## intermetallic ScAuAg [I4mm, no. 107], +1% strain applied along the [110] axis
r²SCAN results
lattice parameter a: 3.557 Å
cell length c: 8.779 Å
ρ_calc: 10.46 g/cc
mean NN distance: 2.866 Å
smallest first-neighbour distance of gold: 2.858 Å
largest Au–ligand distance in the first coordination shell: 3.008 Å

## Au2BrI [P-421m, no. 113]
r²SCAN+D3(BJ) results
lattice parameter a: 4.244 Å
cell length c: 13.26 Å
ρ_calc: 8.356 g/cc
mean NN distance: 2.519 Å
smallest first-neighbour distance of iodine: 2.612 Å
largest I–ligand distance in the first coordination shell: 2.612 Å

## CdHg5S2Se4 [P1, no. 1]
r²SCAN results
lattice parameter a: 7.450 Å
unit cell dimension b: 7.454 Å
cell length c: 7.461 Å
ρ_calc: 7.335 g/cc
mean NN distance: 2.599 Å

## In2TeSe [P1, no. 1]
r²SCAN+D3(BJ) results
lattice parameter a: 4.251 Å
unit cell dimension b: 5.051 Å
cell length c: 6.290 Å
ρ_calc: 6.035 g/cc
mean NN distance: 2.739 Å
mean bond length at the Se site for 3-fold coordination: 2.703 Å

## ZrNi2Si2 [I4/mmm], at 10 GPa
r²SCAN results
lattice parameter a: 3.682 Å
cell length c: 9.526 Å
ρ_calc: 6.811 g/cc
mean NN distance: 2.345 Å
⟨d_NN⟩ (Zr site, 16-fold coordination): 2.926 Å
experimental value: ZrNi2Si2 (I4/mmm) at ambient pressure: a = 3.75, c = 9.68 Å (diffraction)

## Cs2FeCdC6N6 [Fm-3m]
HSE results
lattice parameter a: 10.78 Å
ρ_calc: 3.130 g/cc
mean NN distance: 1.618 Å
smallest first-neighbour distance of nitrogen: 1.167 Å
largest N–ligand distance in the first coordination shell: 1.167 Å

## ScVO4 [P2/c]
r²SCAN results
lattice parameter a: 4.750 Å
unit cell dimension b: 5.250 Å
cell length c: 4.947 Å
ρ_calc: 4.337 g/cc
mean NN distance: 1.822 Å
β (conventional cell): 96.96 °
experimental value: ScVO4 (I41/amd): density 3600 kg/m³, or 3.6 g/cm³

## MgZn5O6 (magnesium zinc oxide) [P31m, no. 157]
r²SCAN results
lattice parameter a: 5.612 Å
cell length c: 5.196 Å
ρ_calc: 5.240 g/cc
mean NN distance: 1.968 Å

## FeCr2S4 (iron chromium sulfide) [C2/m, no. 12], biaxially strained by -1.6% in the (001) plane
r²SCAN results
lattice parameter a: 11.47 Å
unit cell dimension b: 3.117 Å
cell length c: 5.710 Å
ρ_calc: 5.173 g/cc
mean NN distance: 2.230 Å
smallest first-neighbour distance of sulfur: 2.212 Å
experimental value: FeCr2S4 (C2/m): a = 12.84, b = 3.44, c = 5.94 Å (X-ray diffraction, on the paper's own axes); unstrained FeCr2S4 (zolenskyite, C2/m): density 4.09 g/cm³

## SrCo2GeP [I4mm, no. 107]
r²SCAN results
lattice parameter a: 3.773 Å
cell length c: 12.03 Å
ρ_calc: 5.993 g/cc
mean NN distance: 2.404 Å

## intermetallic YSc2Pd3 [P4/mmm, no. 123]
r²SCAN results
lattice parameter a: 3.355 Å
cell length c: 10.14 Å
ρ_calc: 7.245 g/cc
mean NN distance: 2.869 Å

## TaFeNiGa [I-4m2]
r²SCAN results
lattice parameter a: 4.203 Å
cell length c: 5.941 Å
ρ_calc: 11.56 g/cc
mean NN distance: 2.573 Å
mean bond length at the Ga site for 8-fold coordination: 2.573 Å